{"compound": "KRu2P2", "space_group": "I4/mmm", "method": "r2SCAN+rVV10", "theoretical energy band gap [eV]": 0.0}
{"compound": "BaH₂", "space_group": "P6₃/mmc, no. 194", "method": "r2SCAN", "cell volume per atom [Å3/atom]": 17, "lab value": "BaH2 (Pnma): volume = 18.54 Å³/atom (diffraction)"}
{"compound": "BaInSiH", "space_group": "R3m, no. 160", "method": "HSE06", "theoretical energy band gap [eV]": 0.0}
{"compound": "ScSb₂O₄Cl", "space_group": "P4/mmm, no. 123", "method": "r2SCAN", "ΔHf [eV per atom]": -2.1}
{"compound": "LiAl(CO₃)₂", "space_group": "R3̄, no. 148", "system": "compare: mixture", "method": "PBEsol against the same mixture", "PBEsol energy relative to the mixture of competing phases [meV atom⁻¹]": -60}
{"compound": "CaZn₂(011) surface", "space_group": "Imma, no. 74", "method": "PET-MAD", "transition-state energy for NH₃ dissociation (MLIP energies and geometries) [eV]": 0.31, "MLIP molecular adsorption energy of NH₃ (MLIP-relaxed structures) [eV]": -0.82, "NH₃ dissociation final-state energy EFS (adjacent fragments, ML potential energies and geometries) [eV]": -0.74}
{"compound": "NpNi₂BN", "space_group": "Cmcm, no. 63", "method": "r2SCAN", "cell volume per atom [Å3/atom]": 11}
{"compound": "ordered Cs₀.₅K₀.₅TlCl₂", "space_group": "I4mm, no. 107", "method": "r2SCAN", "ΔHf [eV per atom]": -1.7}